DFT results

Na4GaBr5 (I4/m) | PET-OMat-S (machine-learned potential) (remark: without LO-TO splitting) | highest zone-center phonon 148 cm⁻¹
Sn₃S₃Se₂Te (#156) | r²SCAN+rVV10 (remark: without LO-TO splitting) | highest zone-center phonon 331 cm⁻¹
NiAu₃ (#123), -4.5% biaxial strain in the (001) plane | HSE (remark: without LO-TO splitting) | highest zone-center phonon 218 cm⁻¹
3R-MoS2 (R3m), +3% uniaxial strain along [11-20], other dimensions held | BEEF-vdW (remark: without LO-TO splitting) | highest zone-center phonon 445 cm⁻¹; vs expt.: unstrained MoS2 (P63/mmc): highest zone-centre phonon 470 cm⁻¹ (300 K, infrared reflectivity)
magnesium metagermanate ilmenite, -1.5% biaxial strain in the (10-10) plane | rigid-ion Morse (force field) (remark: without LO-TO splitting) | highest zone-center phonon 884 cm⁻¹; vs expt.: unstrained MgGeO3 (R-3): highest zone-centre phonon 722 cm⁻¹ (powder, Raman and infrared spectroscopy)
HfRuGa₅ (#123) | GGA-PBEsol (remark: without LO-TO splitting) | highest zone-center phonon 278 cm⁻¹
MgTe (F-43m), +6.75% shear strain between [001] and [110] | r²SCAN (remark: without LO-TO splitting) | highest zone-center phonon 239 cm⁻¹; vs expt.: unstrained MgTe (phase not stated): zone-centre TO phonon 235 cm⁻¹ (300 K, Raman spectroscopy)
aluminum antimonide (#216), +0.75% biaxial strain in the (110) plane | r²SCAN (remark: without LO-TO splitting) | highest zone-center phonon 312 cm⁻¹; vs expt.: unstrained AlSb (F-43m): highest zone-centre phonon 319 cm⁻¹ (infrared reststrahlen reflectivity)
Rb₂LuScS₄ (#164) | r²SCAN+D3(BJ) (remark: without LO-TO splitting) | highest zone-center phonon 350 cm⁻¹
Ge₁₃C (#119) | r²SCAN (remark: without LO-TO splitting) | highest zone-center phonon 471 cm⁻¹
HfS3 (P21/m), +3% uniaxial strain along [100], other dimensions held | PET-OMat-S+D3(BJ) (machine-learned potential) (remark: without LO-TO splitting) | highest zone-center phonon 516 cm⁻¹; vs expt.: unstrained HfS3 (monoclinic P2_1/m, P21/m): highest zone-centre phonon 524 cm⁻¹ (single crystal, 300 K, Raman)
GeTiO₄ (#9), +2% biaxial strain in the (100) plane, other dimensions held | SevenNet-0 (machine-learned potential) (remark: without LO-TO splitting) | highest zone-center phonon 985 cm⁻¹
Nb₂CuCS₂ (#156), -1% biaxial strain in the (11-20) plane | PET-OMat-S (machine-learned potential) (remark: without LO-TO splitting) | highest zone-center phonon 605 cm⁻¹
hexagonal yttria (#164), +2.4% biaxial strain in the (0001) plane | GGA-PBEsol (remark: without LO-TO splitting) | highest zone-center phonon 472 cm⁻¹; vs expt.: unstrained Y2O3 (Ia-3): highest zone-centre phonon 592 cm⁻¹ (powder, Raman)
tetragonal yttrium sulfide fluoride | r²SCAN (remark: without LO-TO splitting) | highest zone-center phonon 367 cm⁻¹
MgCd₃Hg₂S₆ (#156) | B3LYP (remark: without LO-TO splitting) | highest zone-center phonon 356 cm⁻¹
HfZrN₂O (#107), at 9 GPa | GGA-PBEsol (remark: without LO-TO splitting) | highest zone-center phonon 845 cm⁻¹
Ir₂SbAsSe₂ (#4) | r²SCAN (remark: without LO-TO splitting) | highest zone-center phonon 261 cm⁻¹
TiTa₂Mo₃ (#123) | r²SCAN (remark: without LO-TO splitting) | highest zone-center phonon 268 cm⁻¹
tetragonal SrCuO₂, +1.6% biaxial strain in the (001) plane | LDA (remark: without LO-TO splitting) | highest zone-center phonon 485 cm⁻¹; vs expt.: unstrained SrCuO2 (Cmcm): highest zone-centre phonon 580 cm⁻¹ (single crystal, polarized far-infrared reflectivity fit)
CsYO2 (R-3m) | GGA-PBEsol (remark: without LO-TO splitting) | highest zone-center phonon 459 cm⁻¹
SrCaSb (I4/mmm) | r²SCAN (remark: without LO-TO splitting) | highest zone-center phonon 215 cm⁻¹
magnesium gallium selenide (#111) | HSE (remark: without LO-TO splitting) | highest zone-center phonon 295 cm⁻¹
Cu₂AlGaS₄ (#82) | GGA-PBEsol (remark: without LO-TO splitting) | highest zone-center phonon 431 cm⁻¹
CuAu₂Zn₃ (#123) | GGA-PBEsol (remark: without LO-TO splitting) | highest zone-center phonon 190 cm⁻¹
LaGeN₂F (#63), -2.4% uniaxial strain along [100], other dimensions held | PET-OMat-S (machine-learned potential) (remark: without LO-TO splitting) | highest zone-center phonon 927 cm⁻¹
Sr₂BiSbO₆ (#148) | r²SCAN (remark: without LO-TO splitting) | highest zone-center phonon 684 cm⁻¹
CuIn (#194), +3% uniaxial strain along [1-100] | MACE-MPA-0 (machine-learned potential) (remark: without LO-TO splitting) | highest zone-center phonon 205 cm⁻¹
Co₃Rh (#221) | r²SCAN (remark: without LO-TO splitting) | highest zone-center phonon 249 cm⁻¹
MnPd₂Pb (#225), +1.2% biaxial strain in the (001) plane | HSE (remark: without LO-TO splitting) | highest zone-center phonon 160 cm⁻¹
CaB₂SiO₆ (#148) | r²SCAN (remark: without LO-TO splitting) | highest zone-center phonon 1254 cm⁻¹
Be₂ZnCdTe₄ (#7) | GGA-PBEsol (remark: without LO-TO splitting) | highest zone-center phonon 467 cm⁻¹